crystal	space group	case	method	remark	result	measured
RbAu3S2	C2/m	-1.5% uniaxial strain along [010]	DFT-PBE	-	energy relative to the unstrained cell 3.195 meV/atom; uniaxial stress, positive in tension -2.249 GPa	-
cobalt nickel silicide (CoNiSi2)	Pmn21	+1% biaxial strain in the (100) plane	DFT-PBE	-	density of states within about 0.2 eV of the Fermi level 0.368 states/eV per atom; energy relative to the unstrained cell 0.950 meV/atom; mean in-plane stress, positive in tension 1.255 GPa	-
ordered Sc0.5In0.25Al0.25N	R-3m	-	SCAN	doubtful: it includes the strain energy of another functional's geometry	formation energy -1.37 eV per atom	-
fluorite-type cobalt disilicide	Fm-3m	-2.25% biaxial strain in the (110) plane	PET-MAD-S 1.6 (machine-learned potential)	-	volume 12.1 Å³ per atom	unstrained CoSi2 (Fm-3m): volume 12.87 Å³/atom (diffraction)
Mo2GeC	P3m1	-	PBE+SOC	-	mean Fermi velocity 1.565 10⁵ m/s	-
AgZn2GaO4	P2/m	-	DFT (LDA)	-	mean electron effective mass 0.42 electron masses	-
chromium tantalum selenide (CrTaSe4)	Cmmm	-	hybrid DFT (HSE06)	-	largest spin moment on one atom 3.059 μB	-
Ge4SSe2Te	Pm	-	rev-vdW-DF2	-	hole mass (harmonic mean over directions) 0.519 m_e	-
MgCdPI	P3m1	+0.5% biaxial strain in the (0001) plane	PBE+D3(BJ)	-	lowest optical phonon at the zone centre (negative if imaginary) 33.36 cm⁻¹	-
ordered Cd0.25Zn0.75O	P3m1	+4.5% uniaxial strain along [0001]	DFT (LDA)	-	energy relative to the unstrained cell 11.63 meV/atom; uniaxial stress, positive in tension 7.181 GPa	-
GaAlNAs	Pmm2	+2.25% biaxial strain in the (001) plane	DFT-PBE	-	computed band gap 0.00 eV	-
sodium manganese dioxide (NaMnO2)	P-1	-3.6% biaxial strain in the (001) plane, other dimensions held	PET-OMat-S (machine-learned potential)	-	energy relative to the unstrained cell 27.01 meV/atom; mean in-plane stress, positive in tension -11.56 GPa	-